Task: estimate the r2SCAN+rVV10 result for AlPS4 (space group I-4).
Answer: volume 22 Å³/atom
Measurements on AlPS4 (P222) find a volume of 23.99 Å³/atom (diffraction).

Q: What does LDA give for RaRuCl6 (space group R-3m)?
A: The depth of absorption at 30.4 nm by TDDFT is 131.6 nm, the depth of absorption at 58.4 nm by TDDFT is 7.8 nm, the reflectance at 30.4 nm by TDDFT is 0.39 %, the reflectance at 58.4 nm by TDDFT is 16.9 % and the depth of absorption at 30.4 nm over that at 58.4 nm is 16.9.

Task: estimate the r2SCAN+D4 result for GeO(SO4) (space group C2/c).
Answer: calculated least direct gap 4.47 eV

Task: estimate the r2SCAN+rVV10 result for Sr2CdSbP (space group Cmc2_1).
Answer: lowest optical vibration at Γ 50 cm⁻¹ and highest vibration at Γ, with the longitudinal shift 274 cm⁻¹

Q: What does r2SCAN give for YAgSb2 (space group P4/nmm)?
A: The volume is 25 Å³/atom.

Task: estimate the r2SCAN result for Ti2ReB6 (space group P-6m2).
Answer: volume 9 Å³/atom

Q: What does PBE give for NbRu2 (space group Immm)?
A: The magnetic moment is 0.0 μB/atom.

Q: What does r2SCAN+rVV10 give for K2NaBAs2 (space group Immm)?
A: The magnetic moment is 0.0 μB/atom.

Task: estimate the isotropic Eliashberg theory in PBEsol result for LiZr3P4 (space group Pm-3m).
Answer: superconducting temperature by isotropic Eliashberg theory 0.6 K

Q: What does DD-r2SCANH with spin-orbit coupling give for α-ZnCl2?
A: The calculated band gap is 7.3 eV.

Task: estimate the r2SCAN, of the electrons alone, at long wavelengths result for K4Nb3SbO12 (space group R3m).
Answer: refractive index 2.181 and birefringence 0.022

Q: What does r2SCAN give for Li2Cd3SiAs4 (space group P-42m)?
A: The calculated Kane energy of the transition across the least direct gap is 3.34 eV and the calculated height of the onset of absorption above the band gap is 0.14 eV.

Q: What does PBE give for BiCuTe2 (space group P3m1)?
A: The density is 7.24 g/cm³, the energy above competing phases is 33 meV/atom and the cohesive energy is 2.85 eV/atom.

Task: estimate the G₀W₀@r2SCAN result for Zr2HS3Cl3 (space group Cm).
Answer: least direct gap by G0W0 from r2SCAN 3.92 eV and excess of the least direct gap over the band gap by G0W0 from r2SCAN 0.09 eV

Q: What does DD-RSH-CAM with spin-orbit coupling give for MgIn2Se4 (space group Imma)?
A: The calculated band gap is 1.2 eV.

Task: estimate the PBEsol result for LiAlH4 (space group I41/a) (compare: structure).
Answer: volume in PBEsol 8.46 Å³ per atom and formation energy in PBEsol -0.163 eV per atom
Measurements on LiAlH4 (P21/c) find a volume of 11.47 Å³/atom (diffraction) and a formation enthalpy of -116.3 kJ/mol, or -0.2009 eV/atom (298.15 K).

Q: What does PBEsol give for SrMg2Pd2 (space group I4/mmm)?
A: The phonon-limited resistivity at 300 K along the best direction is 5.17 μΩ cm, the ratio of the highest to the lowest resistivity by direction is 1.38, the phonon-limited resistivity at 77 K by Ziman's formula is 1.15 μΩ cm, the rise of the phonon-limited resistivity with temperature at 300 K is 0.357 % per K, the Drude lifetime of the electrons at 300 K is 28.2 fs and the plasma energy in PBEsol is 5.23 eV.

Task: estimate the r2SCAN+rVV10 result for BaMg4Hg5 (space group P4/mmm).
Answer: density 9.08 g/cm³, energy above competing phases 45 meV/atom, cohesive energy 1.63 eV/atom and states at Fermi level 0.29 per eV per atom

Q: What does rev-vdW-DF2 give for HfSiTe (space group P4/nmm)?
A: The density is 8.43 g/cm³, the energy above competing phases is -29 meV/atom and the states at Fermi level is 0.22 per eV per atom.
When HfSiTe (P4/nmm) is measured, the density is 8.47 g/cm³ (calculated from lattice parameters).

Task: estimate the r2SCAN result for SrAs2O6 (space group P-31m).
Answer: static dielectric constant 10

Q: What does r2SCAN give for CsLaMo2O8 (space group P4/nnc)?
A: The highest vibration at Γ, without the longitudinal shift is 940 cm⁻¹, the scattering efficiency of the strongest Raman line between 120 and 400 cm⁻¹ is 118.7 10⁻⁹ per cm and steradian, the scattering efficiency of all the Raman lines between 120 and 400 cm⁻¹, longitudinal ones aside is 423.4 10⁻⁹ per cm and steradian and the share of the strongest Raman line between 120 and 400 cm⁻¹ in the spectrum's area is 13 %.

Q: What does r2SCAN give for MgZr2S4 (space group Fd-3m)?
A: The magnetic moment is 0.0 μB/atom.

Q: What does r2SCAN+rVV10 give for Ba2CaLaSb3 (space group Pnma)?
A: The volume is 39 Å³/atom.

Task: estimate the r2SCAN result for Mg2GaTaO6 (space group R3).
Answer: calculated least direct gap 4.67 eV

Q: What does r2SCAN give for La2Yb2Sb3 (space group I-4)?
A: The density is 7.54 g/cm³, the cohesive energy is 4.08 eV/atom and the states at Fermi level is 0.668 per eV per atom.

Q: What does r2SCAN give for AgScSe2 (space group P-42_1m)?
A: The hole mass in the heaviest direction is 0.61 mₑ, the holes' distance to the next band at their edge is 0.63 eV, the electrons' least distance to the next band, among the states near their edge is 0.00 eV and the holes' least distance to the next band, among the states near their edge is 0.54 eV.

Q: What does HSE06 give for BaPbCl2F2 (space group P4mm)?
A: The calculated least direct gap is 5.35 eV.

Task: estimate the r2SCAN result for CsCl-type TiFe.
Answer: volume 13 Å³/atom
When it is measured, the volume is 13.18 Å³/atom (diffraction).

Task: estimate the r2SCAN result for Ag4O (space group P-43m).
Answer: magnetic moment 0.0 μB/atom

Task: estimate the HSE06 result for TlC2O2 (space group C2/m).
Answer: calculated least direct gap 2.83 eV

Q: What does optB86b-vdW give for PbHgI4 (space group Cm)?
A: The volume is 42 Å³/atom.

Task: estimate the r2SCAN result for CaPt2As2 (space group P4/nmm).
Answer: density 10.00 g/cm³, cohesive energy 4.62 eV/atom and states at Fermi level 0.522 per eV per atom